With PBEsol, we obtain for Sc2InN3 (I4/mmm) (remark: without LO-TO splitting) a highest zone-center phonon of 575 cm-1.
Calculations on Pb2ZrTiO6 (Pmm2) (under biaxial strain of +2.4% in the (010) plane, other dimensions fixed) with HSE06 (remark: doubtful: the step to a band edge, which was taken from another method's bands, may not hold here) yield a theoretical band gap of 3.71 eV.
With PBEsol, we obtain for HfZrC2 (R-3m) (-1.5% isotropic strain within the (0001) plane) a theoretical band gap of 0.00 eV.
Calculations on Zn4WO7 (F-43m) with LDA yield a shear modulus (Hill average) of 36.46 GPa, a Young's modulus (Hill average) of 102.2 GPa, an elastic constant C11 of 197.8 GPa, an elastic constant C12 of 159.7 GPa and an elastic constant C44 of 56.20 GPa.
With PBEsol, we obtain for In2GaAlO6 (P-6m2) (+1% isotropic strain within the (0001) plane) an energy relative to the unstrained cell of 2.100 meV/atom and a mean in-plane stress, positive in tension of 2.863 GPa.
Calculations on In2PAs (P-4m2) with PET-OMAD-S (machine-learned potential) yield a volume of 26.8 Å³/atom.
With PET-OMat-S+D3(BJ) (machine-learned potential), we obtain for Al8Se5S3 (P3m1) a shear modulus (Hill average) of 18.71 GPa, a Young's modulus (Hill average) of 46.63 GPa, an elastic constant C11 of 97.36 GPa, an elastic constant C12 of 27.87 GPa, an elastic constant C13 of 9.57 GPa and an elastic constant C33 of 32.54 GPa.
With PBEsol, we obtain for Li3Fe3PdO8 (R-3m) a spin polarisation near the Fermi level of -7.01 % and a largest spin moment on one atom of 3.759 μB.
Calculations on Ga (Cmce) (-3.6% biaxial strain in the (001) plane) with PBEsol (remark: without LO-TO splitting) yield a highest zone-center phonon of 252 cm-1. Experiment gives unstrained Ga (Cmce) a highest zone-centre phonon of 246 cm⁻¹ (Raman scattering).
Calculations on MnPSe3 (R-3) with rev-vdW-DF2 (remark: not the ground state) yield a magnetic moment of 0.91 μB/atom.
With MACE-MPA-0 (machine-learned potential), we obtain for Ti3NO3 (R-3m) a lowest optical phonon at the zone centre (negative if imaginary) of -63.09 cm⁻¹.
With rev-vdW-DF2, we obtain for CdPbAsCl (P3m1) a volume of 27.5 Å³/atom.
With rev-vdW-DF2, we obtain for omega-Nb (P6/mmm) a mean Fermi velocity of 4.511 10⁵ m/s.
With LDA, we obtain for Sc5InN6 (C2/m) (+3% isotropic strain within the (001) plane) a hole mass (harmonic mean over directions) of 0.551 m_e.
Calculations on InGaS2 (R3m) with PBE+D3(BJ) (remark: without LO-TO splitting) yield a highest zone-center phonon of 323 cm-1.
Calculations on MnCuZnAl (P4mm) (at 12 GPa) with PBE yield a magnetic moment of 0.56 μB/atom.
Calculations on hcp Co with MACE-MPA-0 (machine-learned potential) (remark: without LO-TO splitting) yield a highest zone-center phonon of 246 cm-1.
With rev-vdW-DF2, we obtain for W2MoGe2Si4 (Cm) a density of states within about 0.2 eV of the Fermi level of 0.134 states/eV per atom.
Calculations on RuNi2Ge6 (P-3m1) (same cell size and shape as RuNi2Si6) with PBE yield a theoretical band gap of 0.00 eV.
Calculations on Sr3P4 (Fdd2) (ε = +4.5% along [001], all other strain components zero) with PBEsol yield an energy relative to the unstrained cell of 11.75 meV/atom and a uniaxial stress, positive in tension of 3.229 GPa.
With PBE+D3(BJ), we obtain for TeI2 (P4_2/mnm) (at a pressure of 2 GPa) a volume of 41.0 Å³/atom.
Calculations on SrCaTi2O6 (I-42m) with PBE (remark: doubtful) yield a hole mass (harmonic mean over directions) of 1.975 m_e.
With PBEsol, we obtain for PdCoOS (R3m) (ε = +2.4% along [0001], all other strain components zero) (remark: doubtful) a density of states within about 0.2 eV of the Fermi level of 0.482 states/eV per atom.
Calculations on CdSiAs2 (P3m1) (same cell size and shape as PbSiAs2) with rev-vdW-DF2 yield a theoretical band gap of 0.00 eV. Experimentally, unstrained CdSiAs2 (chalcopyrite, I-42d) has a band gap of 1.55 eV (298 K, direct).
With PBEsol, we obtain for AuCo4Al5 (Cm) a mean distance from the Co site to its first shell of neighbours of 2.534 Å.
Calculations on FeCuSi2 (Pmn2_1) with PBEsol yield a density of 5.935 g/cm³, a mean distance to the nearest neighbour of 2.293 Å, a lattice constant a of 3.098 Å, a lattice constant b of 5.373 Å, a lattice constant c of 5.901 Å and a mean distance from the Fe site to its 10 nearest neighbours of 2.512 Å.
With PBEsol, we obtain for a two-dimensional (2D) nanosheet of Cd2PCl (uniaxially strained in-plane by +0.8%, normal to a shortest lattice vector) (remark: doubtful) a work function of 4.70 eV.
Calculations on α-cristobalite SiO2 (P41212) with PBE yield a formation energy of -2.70 eV/atom. As measured, SiO2 (P41212) has a formation enthalpy of -3.142 eV/atom (α-cristobalite, 298 K).
With PBE+D3(BJ), we obtain for InAl3O6 (Cm) (-0.5% biaxial strain in the (001) plane) an energy relative to the unstrained cell of 0.437 meV/atom and a mean in-plane stress, positive in tension of -1.339 GPa.
Calculations on InAlAsSb (R3m) (-2.4% isotropic strain within the (0001) plane) with PBE yield an energy relative to the unstrained cell of 11.64 meV/atom and a mean in-plane stress, positive in tension of -2.731 GPa.
With LDA (VWN), we obtain for CrBr2 (C2/m) (remark: not the ground state) a theoretical band gap of 0.00 eV.
Calculations on WS3 (P4/nmm) with optB88-vdW yield a formation energy of -0.27 eV/atom.